{"formula": "YNb5VSn6", "sg": "Cmm2, No. 35", "xc": "GGA-PBEsol", "V/N [Å³/atom]": 21}
{"formula": "AlBN2", "sg": "P3m1, No. 156", "case": "neutral O_{i} defect, under -1.6% of biaxial strain in the (0001) plane, 36-atom cell, from the pure elements", "xc": "GGA-PBEsol", "defect formation enthalpy ΔH_f [eV]": -0.1}
{"formula": "PtNiAl2", "sg": "P21, No. 4", "case": "(100) surface, 9.5 Å film", "xc": "GGA-PBE", "work function [eV]": 4.5}
{"formula": "ZrSiO4", "sg": "P321, No. 150", "xc": "GGA-PBE", "V/N [Å³/atom]": 21, "observed": "ZrSiO4 (I41/amd): volume = 10.88 Å³/atom (diffraction)"}
{"formula": "Zr2P2ClBr", "case": "sheet, under -2% of biaxial strain in its plane", "xc": "GGA-PBEsol", "remark": "doubtful", "work function [eV]": 4.0}
{"formula": "GaAlAs2", "case": "(11-20) surface slab, about 10 Å thick ({110} on the underlying cubic axes), with P for the outermost As", "xc": "PBEsol+D3", "ionization potential (IP) [eV]": 5.3}
{"formula": "SnS2", "sg": "I41/amd, No. 141", "xc": "HSEsol", "calculated widest gap in the density of states around E_F [eV]": 1.968, "calculated gap between the highest occupied and lowest unoccupied levels [eV]": 1.968, "observed": "SnS2 (CdI2 type, berndtite, P-3m1): band gap = 2.2 eV"}
{"formula": "RuNiCu2Al4", "sg": "Cmmm, No. 65", "xc": "GGA-PBE", "a [angstrom]": 5.865, "b [angstrom]": 8.459, "lattice parameter c [angstrom]": 4.210, "crystal density [g/cm³]": 6.278, "average nearest-neighbor distance [angstrom]": 2.550, "average distance between Ru and its 14 nearest neighbours [angstrom]": 2.734}
{"formula": "YGaAl2O6", "sg": "R32, No. 155", "xc": "GGA-PBEsol", "remark": "doubtful", "directionally averaged hole effective mass (harmonic mean) [m₀]": 0.801}
{"formula": "Sn2ZrTiO6", "sg": "I4mm, No. 107", "xc": "MACE-MPA-0 (machine-learned potential)", "remark": "doubtful: it relaxed to a cell whose proportions differ from the given one's by over 8%", "ΔH_f [eV per atom]": -2.5}
{"formula": "TaWSSe3", "sg": "P3m1, No. 156", "case": "neutral S_{W} defect, 24-atom cell, from the pure elements", "xc": "DFT-LDA", "remark": "doubtful: it includes the strain energy of another functional's geometry", "defect formation enthalpy ΔH_f [eV]": 4.9}
{"formula": "SrBiTe2F", "case": "neutral Bi_{Sr} defect in a sheet, 20-atom cell", "xc": "r²SCAN", "net spin magnetisation per cell [μ_B]": 1, "maximum local spin moment [μ_B]": 0.367}